Computed values

[PBE] PtNiAlAs (space group Pmn2_1, #31): atomic volume = 15.2 Å³ per atom
[MACE-MPA-0 (machine-learned potential)] open-framework silicon (Si24), under uniaxial strain of -3.6% in the [010] direction: atomic volume = 21.3 Å³ per atom [experiment: unstrained Si (Fd-3m): volume 20.02 Å³/atom (diffraction)]
[PET-OMAD-S+D3(BJ) (machine-learned potential)] BaS2 (space group C2/c), +1% biaxial strain in the (001) plane: atomic volume = 27.5 Å³ per atom [experiment: unstrained BaS2 (C2/c): volume 29.04 Å³/atom (diffraction)]
[PBE] Co3PtSi4 (space group R3): atomic volume = 11.8 Å³ per atom
[PBE+D3(BJ)] MgSnO2 (space group Imma, #74), under uniaxial strain of -3.6% in the [010] direction: atomic volume = 16.2 Å³ per atom
[PBEsol] Si2CGe (space group P3m1, #156): atomic volume = 15.2 Å³ per atom
[PBE+rVV10L] Li4CaCdSn2 (space group R-3m, #166): atomic volume = 20.3 Å³ per atom
[LDA] CuPt-ordered InGaP2: atomic volume = 22.3 Å³ per atom